AM05 run on lanthanum nickel oxide (LaNiO3) (space group R-3c), (11-20) surface plane, 8.1 Å thick layer finished: magnetic moment = 0.12 μB/atom
r²SCAN run on Fe-Co compound Fe5Co4 (space group I4/mmm) finished: magnetic moment = 2.38 μB/atom
r²SCAN run on iron molybdenum boride (FeMo3B4) (space group Pm) finished: magnetic moment = 0.38 μB/atom
HSE06 run on PrZnSbO(101) slab (space group P4/nmm), 3.7 Å thick layer finished: magnetic moment = 0.50 μB/atom
r²SCAN run on USbTe (space group P4/nmm), (100) surface, 10.6 Å film finished: magnetic moment = 0.87 μB/atom
PBEsol+SOC run on hcp Er finished: magnetic moment = 2.16 μB/atom; vs expt.: saturation moment per atom 9.1 μB (low-temperature saturation magnetization)
HSE06 run on Mn-Fe-Pd-Ni compound Mn2FePdNi2 (space group P4mm), (110) surface plane, 5.8 Å thick layer finished: magnetic moment = 2.30 μB/atom
rVV10 run on ThFe2Ge2 (space group I4/mmm), (101) surface, 11.3 Å film finished: magnetic moment = 0.66 μB/atom
r²SCAN run on scandium manganese germanide (ScMnGe) (space group P4/nmm), (001) surface plane, 13.4 Å thick layer finished: magnetic moment = 0.77 μB/atom
PBEsol run on Ti-Co compound Ti6Co7 (space group R-3m), (10-11) surface plane, 12.1 Å thick layer finished: magnetic moment = 0.03 μB/atom
optB86b-vdW run on Co-Ni compound Co2Ni3 (space group C2/m) finished: magnetic moment = 1.03 μB/atom
rVV10+U run on cesium uranium bromide (Cs2UBr6) (space group Fm-3m), (111) surface plane, 12.7 Å thick layer finished: magnetic moment = 0.22 μB/atom